compound; space group; case; functional; remark; result; experiment
InClBr2; P1, #1; -; r2SCAN+D3(BJ); -; "lattice parameter a 6.588 Å; lattice constant b 6.654 Å; unit-cell edge length c 6.664 Å; ρ_calc 4.295 g/cc; mean distance to the closest neighbouring atom 2.613 Å"; -
CaRhN (calcium rhodium nitride); P4/mmm, #123; -; r2SCAN; -; "lattice parameter a 3.590 Å; unit-cell edge length c 3.745 Å; ρ_calc 5.401 g/cc; mean distance to the closest neighbouring atom 2.094 Å"; -
intermetallic Mn2FeAl; P4/mmm, #123; -; PBEsol; -; "lattice parameter a 3.884 Å; unit-cell edge length c 3.063 Å; ρ_calc 6.923 g/cc; mean distance to the closest neighbouring atom 2.473 Å; average distance between Al and its 12 nearest neighbours 2.564 Å"; -
Li2MgCdSb2 (lithium magnesium cadmium antimonide); P-4m2, #115; -; r2SCAN; -; "lattice parameter a 4.710 Å; unit-cell edge length c 6.650 Å; ρ_calc 4.436 g/cc; mean distance to the closest neighbouring atom 2.877 Å; average distance between Sb and its 8 nearest neighbours 2.883 Å"; -
ZrPt2S2Se4; P3m1, #156; -; r2SCAN+D3(BJ); -; "lattice parameter a 3.688 Å; unit-cell edge length c 16.51 Å; ρ_calc 7.357 g/cc; mean distance to the closest neighbouring atom 2.518 Å"; -
MgAs2 (magnesium arsenide); I4122, #98; -; r2SCAN; -; "lattice parameter a 7.937 Å; unit-cell edge length c 4.598 Å; ρ_calc 3.994 g/cc; mean distance to the closest neighbouring atom 2.529 Å; average distance between Mg and its 4 nearest neighbours 2.666 Å"; -
In2ZrF6 (indium zirconium fluoride); C2/m, #12; -2% [100] uniaxial strain; r2SCAN; -; "lattice parameter a 6.733 Å; lattice constant b 7.623 Å; mean distance to the closest neighbouring atom 2.120 Å; minimum first-shell distance around In 2.490 Å; maximum distance from In to its first-shell neighbors 2.563 Å"; -
LiSi2P3; Imm2, #44; -; HSE06; -; "lattice parameter a 3.661 Å; lattice constant b 11.24 Å; unit-cell edge length c 5.502 Å; ρ_calc 2.288 g/cc; mean distance to the closest neighbouring atom 2.247 Å; minimum first-shell distance around P 2.189 Å"; -
Cu2SnSiO6; Pmm2, #25; -; HSE06; not the ground state; "lattice parameter a 2.963 Å; unit-cell edge length c 5.076 Å; ρ_calc 4.644 g/cc; mean distance to the closest neighbouring atom 1.817 Å; minimum first-shell distance around Si 1.623 Å; maximum distance from Si to its first-shell neighbors 1.682 Å"; -
TaMoSSe3; P3m1; -; r2SCAN+D3(BJ); -; "lattice parameter a 3.343 Å; unit-cell edge length c 12.78 Å; ρ_calc 7.328 g/cc; mean distance to the closest neighbouring atom 2.519 Å"; -
YbPtSb; F-43m; -; r2SCAN; -; "lattice parameter a 6.572 Å; ρ_calc 11.47 g/cc; mean distance to the closest neighbouring atom 2.846 Å; average distance between Pt and its 8 nearest neighbours 2.846 Å"; a = 6.462 Å (half-Heusler MgAgAs type, single crystal, X-ray diffraction)
intermetallic TiPd2Zn; I4/mmm, #139; -; r2SCAN; -; "lattice parameter a 3.953 Å; unit-cell edge length c 7.438 Å; ρ_calc 9.315 g/cc; mean distance to the closest neighbouring atom 2.714 Å; average distance between Ti and its 12 nearest neighbours 2.741 Å"; -
K3Sc3Se2STe3; Cm, #8; +0.8% [100] uniaxial strain; r2SCAN; -; "lattice parameter a 7.177 Å; lattice constant b 12.31 Å; unit-cell edge length c 8.164 Å; ρ_calc 3.971 g/cc; mean distance to the closest neighbouring atom 2.892 Å; minimum first-shell distance around Sc 2.653 Å"; -
Cu2SiS3; Imm2; -1.5% biaxial strain in the (010) plane; HSE06; -; "lattice parameter a 3.568 Å; lattice constant b 11.12 Å; unit-cell edge length c 5.284 Å; ρ_calc 3.983 g/cc; mean distance to the closest neighbouring atom 2.175 Å; minimum first-shell distance around Si 2.082 Å"; unstrained Cu2SiS3 (tetragonal): density = 3.63 g/cm³ (300 K, low-temperature allotrope)
Zn2Ga3AlO8 (zinc gallium aluminum oxide); R-3m, #166; -3% (0001) biaxial strain; r2SCAN; -; "lattice parameter a 5.686 Å; unit-cell edge length c 14.53 Å; ρ_calc 6.061 g/cc; mean distance to the closest neighbouring atom 1.923 Å; minimum first-shell distance around Zn 1.927 Å; maximum distance from Zn to its first-shell neighbors 1.946 Å"; -
MgCN2 (magnesium cyanamide); R-3m, #166; +3% [0001] uniaxial strain; r2SCAN; -; "lattice parameter a 3.231 Å; unit-cell edge length c 14.55 Å; ρ_calc 2.437 g/cc; mean distance to the closest neighbouring atom 1.477 Å; minimum first-shell distance around N 1.230 Å; maximum distance from N to its first-shell neighbors 1.230 Å"; unstrained MgCN2 (R-3m): a = 3.273, c = 14.128 Å (powder X-ray diffraction)